crystal & space group & system & experiment & method & remark & work function [eV] \\
\hline
Ru & - & (111) film, about 13 Å thick & - & r2SCAN & - & 5.00 \\
Cu1 Ni3 Pt2 & - & film, in (001) orientation,, ~12 Å slab cut parallel to {101} of the tetragonal parent structure, with Ir occupying the outermost Ni sites & - & RPBE & doubtful & 5.32 \\
Ce2PAs & R-3m & (11-20) surface, 4.1 Å film & - & PBEsol & - & 2.67 \\
Au1 Mg3 & - & film, in (0001) orientation,, ca. 8 Å thick, outermost magnesium exchanged for aluminum & - & LDA & - & 4.32 \\
Li2PtSb & F-43m & (110) surface, 4.5 Å film & - & r2SCAN & - & 3.66 \\
B27 TiSi(100) slab & - & 6.5 Å slab & - & PBE & - & 2.94 \\
Nb1 Si2 & - & film, in (0001) orientation,, ca. 13 Å thick, outermost niobium exchanged for molybdenum & - & PBE & - & 4.43 \\
B20 CoSi(001) slab & #198 & 6.6 Å slab & CoSi (P213): work function = 4.87 eV (polycrystal) & LDA & - & 4.80 \\
B2 Fe1 Ni1(100) slab & #31 & 9.2 Å slab & - & BLYP & doubtful & 4.83 \\
Al2 Si1(10-10) slab & #164 & 12.3 Å slab & - & PW91 & - & 4.24 \\
Ag1 Li6 Zn1(10-10) slab & #166 & 3.9 Å slab & - & r2SCAN & - & 2.60 \\
C1 Fe3 & - & film, in (100) orientation,, ca. 8 Å thick, outermost iron exchanged for osmium & - & r2SCAN & doubtful & 5.18 \\
3R-NbSe2 & - & ultrathin sheet, thickness of 4 layers & NbSe2 (P63/mmc): work function = 5.9 eV & LDA & - & 5.83 \\
B2 CaCd(110) slab & #221 & 8.0 Å slab & - & PBEsol & - & 3.25 \\
β-tin Si(001) slab & #141 & 10.6 Å slab & Si (Fd-3m): work function = 4.85 eV (single crystal, (001) face, 2x1 reconstructed clean surface) & LDA & - & 4.56 \\
Pt2GeSi & P21/m & (010) surface, 7.3 Å film & - & RPBE & - & 4.63 \\